First-principles data

monoclinic Al8P7As (space group Cm)
functional: DFT (PBEsol)
atomic volume: 21.3 Å3/atom

orthorhombic TiSn3O8 (titanium tin oxide) (space group Immm)
functional: DFT (PBE)
atomic volume: 12.1 Å3/atom

monoclinic Ge4SSeTe2 (space group Pm)
functional: rev-vdW-DF2
atomic volume: 25.4 Å3/atom

CuO (space group P42/mmc), +1.5% uniaxial strain along [001]
functional: DFT (PBE)
atomic volume: 11.3 Å3/atom
measured: unstrained CuO (C2/c): volume = 10.13 Å³/atom (diffraction)

rhombohedral Sn2Pb5Si (tin lead silicide) (space group R3m)
functional: DFT (r2SCAN)
atomic volume: 37.3 Å3/atom

orthorhombic Na3LiZn2S4 (sodium lithium zinc sulfide) (space group Imm2)
functional: DFT (PBEsol)
atomic volume: 19.4 Å3/atom

orthorhombic Mo3ReS8 (molybdenum rhenium sulfide) (space group Pmm2), (010) biaxial strain, ε = +0.8%
functional: GFN1-xTB (tight binding)
remark: doubtful: it relaxed to a cell whose proportions differ from the given one's by over 8%
atomic volume: 18.0 Å3/atom

rutile (TiO2), (110) biaxial strain, ε = -3%
functional: GFN1-xTB (tight binding)
atomic volume: 8.9 Å3/atom
measured: unstrained TiO2 (P42/mnm): volume = 10.41 Å³/atom (diffraction)